ZrCu₄In intermetallic (space group F4̄3m, No. 216) / r2SCAN+rVV10 / incompressibility: 146 GPa
CdSnF₆ (cadmium tin fluoride) (space group R3̄, No. 148) / r2SCAN meta-GGA / V/N: 15 Å³/atom [experiment: volume = 15.06 Å³/atom (diffraction)]
PrPa2O6 (space group P-3m1), (01-13) surface / r2SCAN meta-GGA / work function: 2.8 eV
Ga₂SbSe₄ (space group P4/nnc, No. 126) / HSE06 with spin-orbit coupling where it matters, at 300 K / hole density-of-states effective mass (HSE06): 2.16 m₀
MgSO₄ (space group Cmcm, No. 63) / r2SCAN+U+rVV10 / incompressibility: 81 GPa [experiment: bulk modulus = 64.11 GPa (neutron powder diffraction to 6.4 GPa at room temperature)]
SrNb₂O₆ (strontium niobium oxide) (space group C2/c, No. 15) / r2SCAN+rVV10 / incompressibility: 121 GPa
chalcopyrite ZnGeAs₂ / r2SCAN meta-GGA / r2SCAN electron-phonon coupling constant λ at a doping of 0.1 holes per atom: 0.35 / logarithmic average phonon frequency ω_log at 0.1 holes per atom in r2SCAN: 14.7 meV / superconducting critical temperature Tc at a hole doping of 0.1 per atom (anisotropic theory, r2SCAN): 0.3 K / SC transition temperature (r2SCAN, hole-doped, 0.1 h⁺/atom): 0.3 K
Sc₆GeS₅ (space group C2/m, No. 12) / r2SCAN meta-GGA / V/N: 18 Å³/atom
Sr₂Ti₃O₈ (strontium titanium oxide) (space group Cmm2, No. 35) / r2SCANh (remark: without LO-TO splitting) / highest-frequency Γ mode without LO–TO splitting: 793 cm⁻¹
Mg₃In₂Se₆ (magnesium indium selenide) (space group R3, No. 146) / strained cells' stresses (r2SCAN+rVV10) / longitudinal elastic modulus (AMSET input): 55 GPa
ordered CdTe₀.₅Se₀.₅ (space group R3m, No. 160) / r2SCAN's bands fitted to HSE06's (with spin-orbit coupling) / HSE06+SOC band gap of the bands used: 0.83 eV
LiY2TlO (space group P4/mmm) / r2SCAN meta-GGA / Λ at κ_cum/κL = 0.5 (r2SCAN phonon BTE, 300 K): 17.1 nm / four-phonon scattering rate of heat-carrying phonons normalized to their total rate at 300 K (Boltzmann equation, r2SCAN functional): 11.0 %